KWSbO6 [Ima2]; r²SCAN; mean atomic volume: 15.2 A^3/atom
Sr2ZnN2 [I4/mmm, #139]; r²SCAN; mean atomic volume: 19.0 A^3/atom [measured: volume = 19.24 Å³/atom (diffraction)]
Cr2B2O5 [P-1, #2]; r2SCAN+U; computed minimum vertical gap between the valence and conduction bands: 2.06 eV
Tl2Cd3Se4 [C222, #21]; HSEsol; enthalpy of formation: -0.50 eV atom⁻¹
Cs2AgWCl6 [Fm-3m]; r2SCAN+rVV10; total magnetic moment per atom: 0.00 μB/atom
KHoS2 [R-3m, #166]; HSE (remark: 4f levels left out); computed minimum vertical gap between the valence and conduction bands: 3.94 eV
LiAlS2 [Pmc21]; r2SCAN+rVV10; total magnetic moment per atom: 0.00 μB/atom
Rb2AgTaS4 [Fddd, #70]; GGA-PBE; total magnetic moment per atom: 0.00 μB/atom
1T-PdSe2; r2SCAN+rVV10; mass density: 7.36 g/cc; energy relative to competing phases: -43 meV per atom; crystal binding energy relative to isolated atoms: 3.61 eV atom⁻¹; total density of states (TDOS) at E_F: 0.40 per eV per atom [measured: PdSe2 (distorted pyrite-type orthorhombic, Pbca): density = 6.77 g/cm³]
YOCl [I4/mmm, #139]; optB86b-vdW; mean atomic volume: 21.1 A^3/atom [measured: YOCl (P4/nmm): volume = 16.75 Å³/atom (diffraction)]
Ba2VO3N [Pnma, #62]; DD-r2SCANH with spin-orbit coupling; computed energy gap: 5.37 eV
NaCuPdO2 [Imma]; r2SCAN+rVV10; mean atomic volume: 14.2 A^3/atom